Calculations on FO3Ti2 (space group Amm2, orthorhombic) with r2SCAN yield an atomic volume of 10.9 Å³/atom.

With r2SCAN, we obtain for W3Tc (space group Fm-3m) an atomic volume of 15.5 Å³/atom.

Calculations on AgLaO4Ti (space group P4/nmm, tetragonal) with r2SCAN yield an atomic volume of 13.3 Å³/atom. In experiments on it, the volume is 13.31 Å³/atom (diffraction).

With r2SCAN, we obtain for PbSc3 (space group Pm-3m, cubic) an atomic volume of 23.6 Å³/atom.

With HSE06+D3, we obtain for Cu2I4Pt (space group P-1, triclinic) an atomic volume of 27.8 Å³/atom.

Calculations on LuNa3Sb2 (space group P42/nmc, tetragonal) with r2SCAN yield an atomic volume of 31.3 Å³/atom.

Calculations on CrF6Li3 (space group P-4n2, tetragonal) with r2SCAN+U yield an atomic volume of 9.8 Å³/atom.

Calculations on Pd2PtSn (space group P4/mmm, tetragonal) with r2SCAN yield an atomic volume of 16.1 Å³/atom.

With r2SCAN, we obtain for AsSb3Ti2Zr3 (space group P63/mcm, hexagonal) an atomic volume of 20.1 Å³/atom.

Calculations on YNiSi2 (space group Cmcm) with PBE yield an atomic volume of 16.4 Å³/atom.

With PBE+U, we obtain for rhombohedral FeLaO3 an atomic volume of 12.5 Å³/atom. Experiment gives FeLaO3 (Pnma) a volume of 12.14 Å³/atom (275 K, diffraction).

Calculations on Fe2AlO4 spinel (space group Fd-3m) with r2SCAN yield an atomic volume of 10.1 Å³/atom.

Calculations on Hf2LuO8Ta (space group I-42m, tetragonal) with r2SCAN yield an atomic volume of 11.4 Å³/atom.

With r2SCAN, we obtain for ZrSiSe (space group P4/nmm) an atomic volume of 18.8 Å³/atom. In the lab, it shows a volume of 18.30 Å³/atom (diffraction).

With r2SCAN, we obtain for Sr13Cu2S5 (space group P3m1) an atomic volume of 36.8 Å³/atom.

With PBE, we obtain for Ni2SiSr (space group Pmmn, orthorhombic) an atomic volume of 18.8 Å³/atom.

With r2SCAN+U+rVV10, we obtain for Cl4Cs2Fe (space group I4/mmm, tetragonal) an atomic volume of 30.6 Å³/atom.

With r2SCANh, we obtain for Na3In2RhS6 (space group C2/m) an atomic volume of 19.8 Å³/atom.

With r2SCAN, we obtain for K2CuAgC4 (space group P42/mnm) an atomic volume of 23.5 Å³/atom.

Calculations on Li3ScTiS5 (space group Cm) with vdW-DF3-opt2 yield an atomic volume of 16.6 Å³/atom.

Calculations on AlCrF5 (space group Cmmm) with r2SCAN+U yield an atomic volume of 14.4 Å³/atom.

With r2SCAN, we obtain for Al3H18K6Na5 (space group Cmmm, orthorhombic) an atomic volume of 16.4 Å³/atom.

Calculations on F4Ni5O8V2 (space group P-1, triclinic) with r2SCAN yield an atomic volume of 11.0 Å³/atom.

Calculations on CoFeLi4O6 (space group Cm, monoclinic) with r2SCAN yield an atomic volume of 10.6 Å³/atom.